DFT results

When Cl1 O1 V1 in Pmmn (-2.4% biaxial (001) strain at constant perpendicular cell length) is calculated with rev-vdW-DF2, the calculated band gap is 0.00 eV. In the lab, unstrained Cl1 O1 V1 (orthorhombic layered oxyhalide (FeOCl type), Pmmn) shows a band gap of 2.0 eV (optical absorption). When TiTaCu2 in Fm-3m is calculated with DFT-r2SCAN, the calculated band gap is 0.00 eV.